MoCo2NiSi5 (space group No. 8) | MACE-MPA-0 (machine-learned potential) | B_0: 177 GPa
Mn5Pt (space group Pmmm) | SevenNet-l3i5 (machine-learned potential) | G_VRH: 91.52 GPa | E_VRH: 244.7 GPa | Voigt-Reuss-Hill Poisson ratio ν_VRH: 0.337 | longitudinal sound velocity v_l (polycrystalline): 5.936 km/s | transverse sound velocity v_t of the polycrystalline aggregate: 2.946 km/s | θ_D^el: 426.1 K
CBrN (space group No. 107) | optB88-vdW | formation energy per atom: 0.3 eV/atom [experiment: CBrN (Pmmn): formation enthalpy = 33.58 kcal/mol, or 0.4854 eV/atom (298 K)]
SrY2Cl8 (space group No. 123) | mBEEF | hole conductivity effective mass (directional harmonic mean): 1.225 mₑ
Pd2Si (space group No. 189), +0.75% uniaxial strain along [11-20] | LDA | V/N: 14 Å^3/atom [experiment: unstrained Pd2Si (P-62m): volume = 13.94 Å³/atom (diffraction)]
In3NP2 (space group No. 156), +1.6% biaxial strain in the (0001) plane | optB88-vdW | calculated E_gap: 0.0 eV
SnGe3Te4 (space group No. 47) | SCAN0 | calculated E_gap: 0.5 eV
Ta7Ni (space group No. 229) | r2SCAN | V/N: 17 Å^3/atom
AgIn6Sn (space group P4/mmm) | HSE06 | V/N: 25 Å^3/atom
NbNi2Cu3Al2 (space group No. 156) | r2SCAN | lattice parameter along the a axis: 4.024 Å | c-axis length: 7.540 Å | mass density: 7.145 g cm⁻³ | average nearest-neighbor distance ⟨d_NN⟩: 2.420 Å
BaScB2O6 (space group No. 148), -1% uniaxial strain along [1-100] | r2SCAN | mean density of states in a window of roughly ±0.2 eV centred on E_F: 0.490 states/eV per atom | energy difference ΔE with respect to the unstrained lattice: 0.639 meV/atom | σ (uniaxial, tension positive): -1.320 GPa
V4Si2CN (space group P-3m1) | HSE06 | calculated E_gap: 0.0 eV
Ti4PtNiAl6 (space group No. 44), +1% biaxial strain in the (001) plane, other dimensions held | MACE-MPA-0 (machine-learned potential) | energy difference ΔE with respect to the unstrained lattice: 2.758 meV/atom | average in-plane normal stress (+ tensile, − compressive): 2.818 GPa
Rb2BaZn2S4 (space group C2/m) | PBEsol | formation energy per atom: -1.2 eV/atom
PbCdSe2 (space group No. 156), at 2 GPa | PBEsol | electron band mass: 0.21 mₑ
CaInVF6 (space group No. 149), +2% uniaxial strain along [0001] | HSE06 | lattice parameter along the a axis: 5.720 Å | c-axis length: 5.905 Å | mass density: 3.174 g cm⁻³ | average nearest-neighbor distance ⟨d_NN⟩: 2.087 Å | shortest V–X distance (X in the first shell): 1.954 Å | longest V–X distance (X = first-shell neighbor): 1.954 Å
ScMn2In4 (space group No. 139) | PBEsol | V/N: 19 Å^3/atom
Ba3Bi2P4 (space group No. 15) | r2SCAN | V/N: 33 Å^3/atom
Fe5Si (space group No. 164) | PBEsol | magnetization M: 1.6 Bohr magnetons per atom
UPSe (space group No. 129) | PBEsol | lattice parameter along the a axis: 3.822 Å | c-axis length: 8.090 Å | mass density: 9.779 g cm⁻³ | average nearest-neighbor distance ⟨d_NN⟩: 2.790 Å [experiment: a = 3.951, c = 8.185 Å (diffraction)]
Mn2AlB2 MAB phase, +2.4% biaxial strain in the (100) plane | HSE06 (remark: doubtful: the cells may be in different spin or electronic states, so their differences needn't come from the stated change) | mean density of states in a window of roughly ±0.2 eV centred on E_F: 0.261 states/eV per atom | spin polarization near the Fermi level: -49.94 % | largest local spin magnetic moment μ_spin: 1.232 μ_B | energy difference ΔE with respect to the unstrained lattice: 22.27 meV/atom | average in-plane normal stress (+ tensile, − compressive): 3.699 GPa [experiment: unstrained Mn2AlB2 (Cmmm): ordered moment = 0.71 μB (for Mn, 1.6 K, neutron powder diffraction)]
WAs (space group No. 129), on the lattice of WSi | r2SCAN (remark: doubtful: differences from other cells or methods may come from unequal k-meshes, smearings or other settings) | G_VRH: 168.2 GPa | E_VRH: 432.5 GPa | second-order elastic constant C11: 536.1 GPa | second-order elastic constant C12: 267.7 GPa | second-order elastic constant C13: 219.4 GPa | second-order elastic constant C33: 544.6 GPa
C6H23N3NiO7S (space group No. 2) | PBEsol+SOC | calculated E_gap: 1.0 eV
zinc-blende InP (space group No. 216) | HSE06 | lattice parameter along the a axis: 5.900 Å | mass density: 4.715 g cm⁻³ | average nearest-neighbor distance ⟨d_NN⟩: 2.555 Å | shortest P–X distance (X in the first shell): 2.555 Å | longest P–X distance (X = first-shell neighbor): 2.555 Å [experiment: a = 5.86 Å (zinc blende, powder XRD), density = 4787 kg/m³ (cubic -43m)]
Co2Pt6Ni (space group No. 69) | N12 (remark: doubtful: it includes the strain energy of another functional's geometry) | formation energy per atom: -0.1 eV/atom
CrAg5 (space group No. 65) | PBEsol | formation energy per atom: 0.2 eV/atom
NbOBr3 (space group No. 39), on the lattice of VOBr3 | MS1 | calculated min. direct gap: 1.919 eV
RhCu4Al5 (space group No. 12) | r2SCAN | ⟨d⟩ from the Rh site to its 10 NNs: 2.560 Å
In5BP3Sb3 (space group No. 156) | r2SCAN | V/N: 28 Å^3/atom
Zr2V2C3N (space group R-3m) | PET-MAD-S 1.6 (machine-learned potential) | V/N: 11 Å^3/atom
PdTe2 (space group No. 205) | PBEsol | B_0: 92 GPa [experiment: PdTe2 (trigonal layered CdI2-type, P-3m1): bulk modulus = 59 GPa (powder, 300 K, high-pressure XRD)]
Ag2HfCl6 (space group No. 148) | LDA | electron band mass: 1.26 mₑ